DFT results

Q: What does DFT-PBEsol give for a palladium-for-ruthenium substitution (Pd_Ru) in TaRuCo2 (space group #123) (1/8 substitution)?
A: The DOS near EF (about ±0.4 eV) is 1.035 states/eV per atom.

Task: estimate the DFT (LDA) result for an antimony-for-tin substitution (Sb_Sn) in Ba2TaSnO6 (space group #123) (1/4 substitution).
Answer: DOS near EF (about ±0.4 eV) 0.079 states/eV per atom

Task: estimate the DFT-r2SCAN result for a nitrogen-for-oxygen substitution (N_O) (next to 1 Ru and 2 Ti) in TiRuO4 (space group #113) (x_N = 12.5%).
Answer: DOS near EF (about ±0.4 eV) 0.490 states/eV per atom

Q: What does DFT-r2SCAN give for a tantalum-for-niobium substitution (Ta_Nb) in NbPt2Si3 (space group #26) (1/4 substitution)?
A: The DOS near EF (about ±0.4 eV) is 0.285 states/eV per atom.

Task: estimate the WC result for CsCl-type RuTi.
Answer: DOS near EF (about ±0.4 eV) 0.294 states/eV per atom

Task: estimate the DFT-PBE result for ordered CuS0.5Se0.5 (space group #156).
Answer: DOS near EF (about ±0.4 eV) 0.357 states/eV per atom

Q: What does optB88-vdW give for neutral antisite tellurium on the iridium sublattice (Te_Ir) in iridium ditelluride (space group #205) (supercell of 24 atoms)?
A: The DOS near EF (about ±0.4 eV) is 0.607 states/eV per atom.

Q: What does DFT-PBE give for a tantalum-for-zirconium substitution (Ta_Zr) in HfZr2N3 (space group #164) (x_Ta = 25%)?
A: The DOS near EF (about ±0.4 eV) is 0.326 states/eV per atom.

Q: What does DFT-PBE give for L21 MnNi2In?
A: The DOS near EF (about ±0.4 eV) is 0.694 states/eV per atom, the spin polarisation of the electronic states near the Fermi level is -29.33 % and the highest spin magnetic moment among all atomic sites is 3.582 μB.
Experimentally, MnNi2In (Fm-3m) has an ordered moment of 3.7 μB (for Mn, 15 K, XMCD).

Q: What does DFT-PBE give for a neutral vacancy on the titanium sublattice (V_Ti) in ordered Hf0.5Ti0.5NbN2 (space group #25) (supercell of 32 atoms)?
A: The DOS near EF (about ±0.4 eV) is 0.374 states/eV per atom.

Task: estimate the rev-vdW-DF2 result for a neutral vacancy on the niobium sublattice (V_Nb) (site 3 of 3) in ordered Ta0.25Nb0.75N (space group #25) (supercell of 32 atoms).
Answer: DOS near EF (about ±0.4 eV) 0.266 states/eV per atom

Q: What does DFT-PBE give for a zinc-for-gallium substitution (Zn_Ga) in ordered Ga0.25Al0.75 (space group #12) (1/9 substitution)?
A: The DOS near EF (about ±0.4 eV) is 0.385 states/eV per atom.

Q: What does DFT-PBEsol give for a neutral interstitial boron atom (B_i) in Ti2HfCN2 (space group #156) (supercell of 24 atoms)?
A: The DOS near EF (about ±0.4 eV) is 0.300 states/eV per atom.

Task: estimate the DFT (LDA) result for a neutral Zr-on-Mo antisite in ZrMoSe4 (space group P-6m2) (24-atom cell).
Answer: DOS near EF (about ±0.4 eV) 0.488 states/eV per atom

Task: estimate the DFT (LDA) result for a tin-for-lead substitution (Sn_Pb) in PbSiGe2 (space group #160) (1/7 substitution).
Answer: DOS near EF (about ±0.4 eV) 0.099 states/eV per atom

Q: What does DFT (LDA) give for ordered Zr0.5Ti0.5Si2 (space group #12)?
A: The DOS near EF (about ±0.4 eV) is 0.275 states/eV per atom.